Simulation summary

## TiCu (Pnma)
LDA results
remark: doubtful: it includes the strain energy of another functional's geometry
formation energy from the elements: -0.07 eV per atom
expt.: TiCu (P4/nmm): formation enthalpy = -22.25 kJ/mol (calorimetry)

## B2 YAu (Pm-3m)
r2SCAN results
formation energy from the elements: -0.95 eV per atom

## TaIrNiAl intermetallic (P4mm)
SevenNet-0 (machine-learned potential) results
remark: doubtful: it relaxed to a cell whose proportions differ from the given one's by over 8%
formation energy from the elements: -0.64 eV per atom

## zirconium tungsten germanide (ZrWGe$_2$) (P$\bar{6}$m2)
optB88-vdW results
remark: doubtful: it includes the strain energy of another functional's geometry
formation energy from the elements: 0.09 eV per atom

## ZrVC (R3m)
LDA results
formation energy from the elements: -0.49 eV per atom

## Ta$_2$NbCN$_2$ (P3m1)
PBE results
formation energy from the elements: -0.85 eV per atom

## tungsten silicide (WSi) (Pm$\bar{3}$m)
MS2 results
formation energy from the elements: 0.25 eV per atom

## TiCoCu$_2$ intermetallic (P4mm)
MACE-MPA-0 (machine-learned potential) results
formation energy from the elements: -0.13 eV per atom

## TaNbMo intermetallic (I4mm)
PBEsol results
formation energy from the elements: -0.13 eV per atom

## L21 NbNi$_2$Al
LDA results
formation energy from the elements: -0.47 eV per atom

## niobium molybdenum nitride (Nb$_3$MoN$_4$) (P$\bar{6}$m2)
SevenNet-0 (machine-learned potential) results
formation energy from the elements: -0.78 eV per atom

## ordered SnSb$_{0.25}$As$_{0.75}$ (Pm$\bar{3}$m)
PBE results
formation energy from the elements: -0.01 eV per atom

## WMoCAl (P3m1)
MACE-MPA-0 (machine-learned potential) results
formation energy from the elements: -0.06 eV per atom

## NiCuSn$_2$ intermetallic (P$\bar{3}$m1)
PBE results
formation energy from the elements: -0.15 eV per atom

## TaNb$_2$CN$_2$ (P$\bar{6}$m2)
r2SCAN results
formation energy from the elements: -1.01 eV per atom

## silver thallium iodide (AgTlI$_2$) (I4/mcm)
LAK results
remark: doubtful: it includes the strain energy of another functional's geometry
formation energy from the elements: -0.75 eV per atom

## mercury beryllium sulfide (HgBeS$_2$) (R3m)
LDA results
formation energy from the elements: -0.58 eV per atom

## ordered Zr$_{0.25}$Ti$_{0.75}$NiSn (P$\bar{4}$3m)
PBEsol results
formation energy from the elements: -0.62 eV per atom

## NiPtCu2 (I4/mmm)
PBE results
formation energy from the elements: -0.06 eV per atom

## NiCu$_2$Hg intermetallic (P4/mmm)
PBEsol results
formation energy from the elements: 0.08 eV per atom

## TiMo3 (P2/m)
SevenNet-l3i5 (machine-learned potential) results
formation energy from the elements: -0.14 eV per atom

## sodium nitride (NaN$_3$) (R$\bar{3}$m), initial structure: R$\bar{3}$m
rSCAN results
remark: doubtful: it includes the strain energy of another functional's geometry
formation energy from the elements: -0.13 eV per atom
expt.: formation enthalpy = 21.3 kJ/mol (at 298 K)

## Rb$_4$ClF$_3$ (Pm$\bar{3}$m)
PBE results
formation energy from the elements: -2.41 eV per atom

## BPSe4 (I-4)
r2SCAN results
remark: doubtful: it includes the strain energy of another functional's geometry
formation energy from the elements: -0.13 eV per atom